DFT results

[HSE06+BSE] fluorite-type SnO2 (Fm-3m): RI at 589 nm (incl. excitons) = 2.358 [experiment: SnO2 (tetragonal, P42/mnm): refractive index = 1.997 (293 K)]
[HSE06+BSE] rock-salt AgCl (Fm-3m) (remark: doubtful: the pseudopotential, basis or grid may have caused an error): RI at 589 nm (incl. excitons) = 2.416 [experiment: refractive index = 2.071 (at 589.3 nm)]
[HSE06+BSE] AlInSi2O7 (C2): RI at 589 nm (incl. excitons) = 1.846
[HSE06+BSE] SrClBr (R-3m), with the lattice vectors of BaClBr: RI at 589 nm (incl. excitons) = 1.866
[G0W0+BSE] Sr3Ga3Ge2SbO14 (P321): RI at 589 nm (incl. excitons) = 1.853
[HSE06+BSE] Ca3MgO4 (Cmmm): RI at 589 nm (incl. excitons) = 2.011
[HSE06+BSE] ordered Mg0.5Zn0.5S (P3m1), under 2 GPa: RI at 589 nm (incl. excitons) = 2.417
[HSE06+BSE] ordered In0.5Ga0.5AlO3 (R-3), +1% axial strain in the [0001] direction: RI at 589 nm (incl. excitons) = 1.956
[G0W0+BSE] ordered MgSe0.25Te0.75 (R3m), -2.4% biaxial strain in (0001), no Poisson relaxation: RI at 589 nm (incl. excitons) = 2.408
[HSE06+BSE] Zn2BiSbO6 (R-3): RI at 589 nm (incl. excitons) = 2.314
[HSE06+BSE] GaAl2N3 (P63mc), under 8 GPa: RI at 589 nm (incl. excitons) = 2.238 [experiment: GaAl2N3 (alloy, P63mc): refractive index = 2.211 (film, along c, prism coupling at 632.8 nm)]
[HSE06+BSE] GaAlS3 (Cc): RI at 589 nm (incl. excitons) = 2.485